With PBEsol, we obtain for PtCu2Al3 (P-3m1, #164) an average volume per atom of 13.3 Å3/atom.
Calculations on La2Rh3Zn (R-3m) with PBEsol yield an average volume per atom of 18.3 Å3/atom.
With r2SCAN, we obtain for CdZnO2 (P3m1) an average volume per atom of 14.1 Å3/atom.
Calculations on InGaO3 (P61) (-3% uniaxial strain along [0001]) with HSE06 yield an average volume per atom of 15.9 Å3/atom. Measurements on unstrained InGaO3 (P63/mmc) find a volume of 11.42 Å³/atom (diffraction).
With r2SCAN0, we obtain for Mo3Te4 (R-3) (-1.6% biaxial strain in the (11-20) plane) an average volume per atom of 25.5 Å3/atom. As measured, unstrained Mo3Te4 (R-3) has a volume of 24.94 Å³/atom (293 K, diffraction).
Calculations on Ba2Al3InO8 (P3, #143) with r2SCAN yield an average volume per atom of 15.9 Å3/atom.
Calculations on cubic SrWO3 with r2SCAN-L yield an average volume per atom of 12.8 Å3/atom.
Calculations on HfRuNiSi2 (Cccm) with SevenNet-l3i5 (machine-learned potential) yield an average volume per atom of 14.7 Å3/atom.